Calculated properties

crystal, symmetry, system, functional, remark, result, measured
hcp Cu, -, -, PBEsol, without LO-TO splitting, maximum zone-center phonon frequency (no LO-TO splitting) 255 cm⁻¹, -
Ni2PtCoSi4, "Pm, monoclinic", -1% biaxial strain in the (010) plane, GFN1-xTB (tight binding), doubtful: it relaxed to a cell whose proportions differ from the given one's by over 8%, cell volume per atom 13.9 Å^3/atom, -
NiCoHf2Si2, "R3m, rhombohedral", +0.5% uniaxial strain along [0001], PBEsol, -, mean lateral strain ε_lat -0.202 %, -
LiBr, "P63/mmc, hexagonal", -3% biaxial strain in the (10-10) plane, PBE+D2, -, cell volume per atom 18.9 Å^3/atom, unstrained LiBr (Fm-3m): volume = 20.81 Å³/atom (diffraction)
HfSiC2, "R3m, rhombohedral", "+2% biaxial strain in the (0001) plane, other dimensions held", PBEsol, -, total energy per atom referenced to zero strain 12.10 meV atom⁻¹; average in-plane stress (σxx + σyy)/2 (tensile > 0) 7.208 GPa, -
Ti2PbCaO5Te, "Amm2, orthorhombic", -, PBE, -, cell volume per atom 17.6 Å^3/atom, -
Ca3Hg2, P4/mbm, -, PBE, -, frequency of the lowest Γ-point optical mode (negative values denote imaginary frequencies) 45.21 cm⁻¹, -
wurtzite AlSb, -, -, PBE, without LO-TO splitting, maximum zone-center phonon frequency (no LO-TO splitting) 311 cm⁻¹, AlSb (F-43m): highest zone-centre phonon = 319 cm⁻¹ (infrared reststrahlen reflectivity)